First-principles data

[vdW-DF-cx] Bi3CsSe5 (Pnma, No. 62): volume = 32.1 Å³ per atom [measured: volume 32.86 Å³/atom (293 K, diffraction)]
[DFT (PBE)] Mo5Ge3 (P63/mcm): volume = 15.5 Å³ per atom
[HSE06+D3] Br3Ga (P21/c, No. 14): volume = 31.4 Å³ per atom [measured: volume 32.76 Å³/atom (diffraction)]
[r2SCAN+rVV10] K3SmGa3B12S12I (P6322): volume = 20.6 Å³ per atom [measured: volume 21.05 Å³/atom (293 K, diffraction)]
[HSEsol] rocksalt SSr (Fm-3m, No. 225): volume = 26.7 Å³ per atom [measured: volume 27.27 Å³/atom (diffraction)]
[r2SCAN+D3] chlorargyrite (AgCl): volume = 20.8 Å³ per atom [measured: volume 21.33 Å³/atom (diffraction)]
[r2SCAN meta-GGA] hexagonal InGaO3 (P63/mmc): volume = 11.5 Å³ per atom [measured: volume 11.42 Å³/atom (diffraction)]
[PBE0] BrInSb2Se4 (C2/m, No. 12): volume = 29.0 Å³ per atom [measured: volume 27.35 Å³/atom (293 K, diffraction)]